formula  space group  case  functional  remark  result  expt.
B₃As₂Sb  #119  Se substituting for As (SeAs), 1 in 10  HSE06  doubtful: it includes the strain energy of another functional's geometry  substitution energy 2.17 eV  -
cubic magnesium silicide  -  Co substituting for Mg (CoMg), 1 in 16  HSE06  doubtful  calculated widest gap near the Fermi level 0.243 eV; calculated gap between filled and empty levels 0.243 eV; net spin moment of the cell 3 μB; largest spin moment on one atom 2.207 μB  undoped Mg2Si (Fm-3m): band gap 0.77 eV (extrapolated to 0 K)
strontium lanthanum platinum arsenide (SrLaPt₂As₂)  #164  -  PET-OMat-S (machine-learned potential)  -  bulk modulus 83 GPa  -
Ga₅Sb₂AsSe₃  #25  -  PET-OMAD-S (machine-learned potential)  -  bulk modulus 34 GPa  -